DFT results

## Ca₃W₂Si₃O₁₂ [#230]
r2SCAN+U results
EFG tensor eigenvalue Vzz for Ca: -3.17 ×10²¹ V/m²
asymmetry parameter of the electric field gradient at Ca: 0.49
unsigned quadrupole coupling constant (QCC) of Ca: 3.13 MHz
frequency of the uppermost Ca NQR line: 0.654 MHz
EFG tensor eigenvalue Vzz for W: 6.42 ×10²¹ V/m²
asymmetry parameter of the electric field gradient at W: 0.00

## HoRu₃B₂ [#191]
r²SCAN results
ħω_p (intraband, unscreened): 4.55 eV
lowest bare plasma energy over all polarisations: 3.94 eV
−ε1/ε2 at 633 nm: 0.31
solar absorptance αs (opaque): 38 %
visible light transmittance of a 10 nm film: 33 %
⟨ε2^inter⟩ (800–2500 nm): 44

## Y4NiB14 [P4/mnc]
r²SCAN results
average Bader volume per Y atom: 13.2 Å^3
average Bader volume per Ni atom: 10.6 Å^3
average Bader volume per B atom: 9.5 Å^3

## TlBS₃ [#14]
r²SCAN results
electron DOS effective mass: 0.98 m0
effective density of states for electrons at room temperature: 2.4e+19 per cm³
E_CB2 − E_CB1: 0.11 eV
mh*: 1.6 m0
density-of-states mass md* for holes: 1.8 m0
hole effective density of states (Nv) at room temperature: 6e+19 per cm³

## CrTaMoO₆ [#15]
r2SCAN+U results
atomic volume: 11 Å³/atom

## Cs2CaRuH6 [P-3m1]
r²SCAN results
energy spacing of the two uppermost valence bands: 0.00 eV

## KIrCl₆ [#216]
HSE results
calculated band-gap energy: 0.7 eV

## Ca₂FeIr₄Si₃ [#115]
r²SCAN results
atomic volume: 17 Å³/atom

## Li6OsN4 [P42/nmc]
r²SCAN results
unsigned on-site spin magnetic moment (Os, w/ SOC): 0.61 Bohr magnetons

## Sr₂Pt₃CuGa₄ [#115]
r²SCAN results
ħω_p (intraband, unscreened): 4.71 eV
lowest bare plasma energy over all polarisations: 3.36 eV
lowest plasmon frequency: 12.60 eV
−ε1/ε2 at 633 nm: 0.72
solar absorptance αs (opaque): 32 %
visible light transmittance of a 10 nm film: 32 %

## InSe₃ [#1]
r2SCAN+rVV10 results
me* (25° from [100]): 0.24 m0
electron mass 16° off the [11̄1̄] direction: 1.0 m0
electron mass 11° off the [011̄] direction: 2.7 m0

## Na₂HgIn₂I₆ [#2]
r2SCAN+rVV10 results
unsigned quadrupole coupling constant (QCC) of In: 307 MHz
frequency of the uppermost In NQR line: 51.0 MHz

## SrPd2In2 [C2/m]
r²SCAN results
ε″ (interband, 0.5 eV): 67
ε″ (interband, 0.75 eV): 42
ε″ (interband, 1 eV): 25
ε″ (interband, 1.25 eV): 21
ε″ (interband, 1.5 eV): 24
ε″ (interband, 2 eV): 11

## NaScPuBr6 [P-31c]
r2SCAN+rVV10 results
electron DOS effective mass: 6.8 m0
effective density of states for electrons at room temperature: 4.4e+20 per cm³
gap to the next-higher conduction band in the same spin channel: 0.00 eV
ΔE from CBM to opposite-spin CBM: 0.35 eV
mh*: 15 m0
density-of-states mass md* for holes: 6.7 m0

## P₄N₄Br₈ [#86]
r2SCAN+rVV10 results
atomic volume: 24 Å³/atom
experiment: volume 24.20 Å³/atom (diffraction)

## ScNi₅B₂ [#71]
r²SCAN results
D(EF): 0.57 per eV per atom